First-principles data

Ga2AlSb2As (space group No. 20); DFT (PBEsol); calculated electronic band gap: 0.36 eV
B5AlN4P2 (space group No. 146), biaxial ε∥ = -1%, (0001) plane; AM05; calculated electronic band gap: 2.07 eV
ordered In0.2Ga0.8Sb (space group No. 44); DFT (r2SCAN); calculated electronic band gap: 0.23 eV
Ba2ZrNbO6 (space group No. 123); N12; calculated electronic band gap: 0.00 eV
Ta3Si (space group No. 82); HSEsol; calculated electronic band gap: 0.00 eV [observed: Ta3Si (A15, Pm-3n): band gap = 0 eV (a metal, no gap)]
chalcopyrite copper gallium disulfide, -3.6% (110) biaxial strain, out-of-plane dimension fixed; B1WC; calculated electronic band gap: 2.37 eV [observed: unstrained CuGaS2 (I-42d): band gap = 2.47 eV (295 K, E0(A) transition)]
cooperite (platinum monosulfide); M06-SX; calculated electronic band gap: 2.10 eV [observed: optical gap = 0.8 eV (298 K)]
Ag3PO4 (space group P-43n), +2.25% biaxial strain in the (001) plane, other dimensions held; PBE0; calculated electronic band gap: 2.47 eV
PtIr3Al4 (space group No. 229); LAK; calculated electronic band gap: 0.00 eV
Al4N2AsSb (space group No. 25), biaxial ε∥ = +2%, (100) plane; DFT (PBEsol); calculated electronic band gap: 0.00 eV
Mo3CAs (space group No. 63), +1.5% (001) biaxial strain, out-of-plane dimension fixed; DFT (PBEsol); calculated electronic band gap: 0.00 eV
NiIr2Se4 (space group No. 12); hybrid DFT (HSE06); calculated electronic band gap: 0.00 eV
CdCoC4N4Se4 (space group No. 82); GW (G₀W₀@r2SCAN); calculated electronic band gap: 3.63 eV
NaCaClBr2 (space group No. 63); DFT (PBEsol); calculated electronic band gap: 4.20 eV
PbGeSi4N8 (space group No. 82), +4.5% shear deformation between [100] and [001]; DFT (PBEsol); calculated electronic band gap: 1.68 eV
ZrCrSb (space group No. 62); hybrid DFT (HSE06); calculated electronic band gap: 0.00 eV
ordered In0.5Al0.5S (space group No. 8); hybrid DFT (HSE06); calculated electronic band gap: 1.45 eV
BaMgNi5P2 (space group P4/mmm), +1% uniaxial strain along [110]; DFT (LDA); calculated electronic band gap: 0.00 eV
La4Al2O (space group No. 139), +3.6% shear deformation between [110] and [001]; DFT (PBEsol); calculated electronic band gap: 0.00 eV
Mg2WMo (space group P4mm); DFT (PBEsol); calculated electronic band gap: 0.00 eV
Ag5Au2 (space group No. 139), biaxial ε∥ = -1%, (100) plane; HISS; calculated electronic band gap: 0.00 eV
TiMoSeTe3 (space group No. 187), cell parameters taken from NbMoSeTe3; r2SCAN+rVV10; calculated electronic band gap: 0.00 eV
ordered Zn0.4Hg0.6Te (space group No. 119); hybrid DFT (HSE06); calculated electronic band gap: 0.77 eV
BaZn2O3 (space group No. 71); hybrid DFT (HSE06); calculated electronic band gap: 3.18 eV
La2CoO4 (space group Cmce); DFT (PBEsol); calculated electronic band gap: 0.00 eV
RuBi2O6 (space group C2/m), +0.8% biaxial strain in the (100) plane; DFT (r2SCAN); calculated electronic band gap: 0.00 eV
CsNa2P (space group No. 160); hybrid DFT (HSE06); calculated electronic band gap: 0.59 eV
Cd3Zn5Te8 (space group R3m), at 6 GPa; PBEsol+D3; calculated electronic band gap: 1.07 eV
Ga6PAs2Sb3 (space group No. 1); r2SCAN+rVV10; calculated electronic band gap: 0.00 eV
Ga4Al3SbAs6 (space group No. 160); r2SCAN0; calculated electronic band gap: 1.54 eV
Co2Pb5 (space group No. 166), cell parameters taken from Pt2Pb5; hybrid DFT (HSE06); calculated electronic band gap: 0.00 eV
GaAl6Sb4As3 (space group No. 160); vdW-DF-C09; calculated electronic band gap: 0.33 eV